Computed values

PET-MAD-S 1.6+D3(BJ) (machine-learned potential) predicts that GaAl4As5 (Imm2) (+1% uniaxial strain along [001]) has a strain energy of 0.508 meV per atom and a uniaxial stress (+ tensile, − compressive) of 0.726 GPa.
PET-MAD-S 1.6 (machine-learned potential) gives a free-standing 2D crystal of Pb2SSe (both in-plane lattice constants changed by +2%) a strain energy of 5.748 meV per atom and a mean normal membrane stress (tension positive) of 0.920 N/m.
WC predicts that LaBiGa2O6 (P4/mmm) has a calculated direct gap Eg,dir of 2.673 eV.
rev-vdW-DF2 gives Hf2SSe3 (P3m1, no. 156) a hole eff. mass (directional harmonic avg.) of 0.263 m_e, a shear modulus (VRH average) of 25.37 GPa, a Hill Young's modulus EH of 62.08 GPa, a C11 of 128.6 GPa and a C12 of 25.87 GPa.
PBEsol gives Fe2LiNaSb2 (P4mm, no. 99) an electronic density of states near the Fermi level (within about 0.2 eV) of 0.486 states/eV per atom and a maximum local spin moment of 2.292 μB.
In experiments on GaN (P63mc) at ambient pressure, the highest zone-centre phonon is 692 cm⁻¹ (300 K, inelastic x-ray scattering). LDA predicts that wurtzite GaN (P63mc) (at 10 GPa) (remark: without LO-TO splitting) has a maximum zone-center phonon frequency (no LO-TO splitting) of 764 cm⁻¹.
LDA predicts that RuNbSb (F-43m, no. 216) (keeping the NbCoSb lattice) has a calculated VBM–CBM gap of 0.20 eV.
PBE+D3(BJ) predicts that ZrHf4Se10 (P-3m1, no. 164) has a lattice constant a of 3.719 Å, a unit cell dimension c of 30.35 Å, a density of 7.287 g/cc and an average nearest-neighbor distance of 2.670 Å.
PBE+D4 gives AlInSb2 (P-4m2, no. 115) (uniaxial [001] strain of +1.6%) a cell volume per atom of 32.0 A^3/atom.
As measured, SnBaO3 (Pm-3m) has a smallest direct gap of 3.1 eV (cubic perovskite, single crystal, optical transmission). r²SCAN gives perovskite SnBaO3 a calculated direct gap Eg,dir of 2.032 eV.
PBE gives a sheet of WMoS4 (+1% biaxial strain in its plane) (remark: without LO-TO splitting) a maximum zone-center phonon frequency (no LO-TO splitting) of 442 cm⁻¹.
PBEsol predicts that LaBrCl2 (Pm) (-3% uniaxial strain along [100]) has a calculated VBM–CBM gap of 3.74 eV.
PBE predicts that ZnMgY4Se8 (F-43m, no. 216) (at 0.5 GPa) has a conduction-band effective mass of 0.22 m_e.
Measurements on unstrained HfO2 (phase not stated) find a density of 10.2 g/cm³. PBEsol predicts that tetragonal HfO2 (biaxial ε∥ = +2%, (110) plane) has a lattice constant a of 3.574 Å, a unit cell dimension c of 5.234 Å, a density of 10.46 g/cc, an average nearest-neighbor distance of 2.056 Å, a shortest center-to-vertex distance in the Hf coordination polyhedron of 2.056 Å and a longest Hf bond length in the first coordination shell of 2.056 Å.
PBE predicts that Zr4CdAlC2 (P-6m2) has a lattice constant a of 3.328 Å, a unit cell dimension c of 14.99 Å, a density of 6.100 g/cc and an average nearest-neighbor distance of 2.507 Å.
PBE gives NiCo5Nb2Ti2 (P4/mmm, no. 123) (uniaxial [110] strain of -0.75%) a total magnetic moment per atom of 0.43 μB/atom.